DFT results

FeCo7 (Fm-3m) by PBEsol, Reuss's bound at 300 K → PBEsol-calculated K_Reuss at room temperature 223.0 GPa
Nd3Te4 (I-43d) by PBEsol, Reuss's bound at 300 K → PBEsol-calculated K_Reuss at room temperature 57.7 GPa
beta-Ga2O3 (C2/m) by PBEsol, Reuss's bound at 300 K → PBEsol-calculated K_Reuss at room temperature 163.4 GPa [lab value: bulk modulus = 182.6 GPa (single crystal, resonant ultrasound spectroscopy)]
Sc7Si2Te2 (Imm2) by PBEsol, Reuss's bound at 300 K → PBEsol-calculated K_Reuss at room temperature 77.6 GPa
Sn3Al2Y2 (C2/m) by PBEsol, Reuss's bound at 300 K → PBEsol-calculated K_Reuss at room temperature 60.3 GPa
α-GeTe (R3m) by PBEsol, Reuss's bound at 300 K → PBEsol-calculated K_Reuss at room temperature 40.3 GPa [lab value: bulk modulus = 36.7 GPa (resonant ultrasound spectroscopy at room temperature)]
Mn5O8 (C2/m) by PBEsol, Reuss's bound at 300 K → PBEsol-calculated K_Reuss at room temperature 138.1 GPa
FeSi-type CoSi by PBEsol, Reuss's bound at 300 K → PBEsol-calculated K_Reuss at room temperature 230.4 GPa [lab value: bulk modulus = 207 GPa]
Ag2SiS3 (P21/c) by PBEsol, Reuss's bound at 300 K → PBEsol-calculated K_Reuss at room temperature 41.0 GPa